First-principles data

Crystal & Symmetry & Case & Method & Remark & Result & measured \\
\hline
(010) Ti$_3$CN$_2$ surface & Cmmm & t$_{film}$ = 12.7 Å & rev-vdW-DF2 & doubtful: it includes the strain energy of another functional's geometry & E$_{surf}$ 1.84 J/m2 & - \\
ditantalum silicide & I4/mcm & - & RPBE & - & near-Fermi-level density of states (DOS, window half-width ≈ 0.2 eV) 0.558 states/eV per atom & - \\
(11$\bar{2}$0) iron platinum surface & R$\bar{3}$m & t$_{film}$ = 8.1 Å & WC & - & total magnetic moment per atom 1.68 μB/atom & - \\
Al-Ni compound AlNi & P4/mmm & - & DFT (PBE) & doubtful & bulk modulus 159 GPa & AlNi (Pm-3m): bulk modulus = 158 GPa \\
epsilon-Cu$_3$Sn & Pmmn & - & DFT (r2SCAN) & - & lattice parameter a 4.287 Å; unit-cell parameter b 5.484 Å; cell length c 4.786 Å; density ρ 9.129 g cm⁻³; avg. NN distance r$_{NN}$ 2.612 Å; separation of the closest pair of atoms 2.580 Å & a = 4.32, b = 5.49, c = 4.74 Å (diffraction, on the paper's own axes), density = 8.9 g/cm³ (orthorhombic Cu3Ti type) \\
Na$_4$BrCl$_3$ & Pm$\bar{3}$m & - & PBEsol+D3(BJ) & - & θ$_D$^el 296.1 K & - \\
marcasite iron ditelluride & - & - & DFT (PBEsol) & - & near-Fermi-level density of states (DOS, window half-width ≈ 0.2 eV) 0.106 states/eV per atom & - \\
2H-WSSe & P63mc & - & PBE+D3(BJ) & - & volume 18.5 Å³/atom & - \\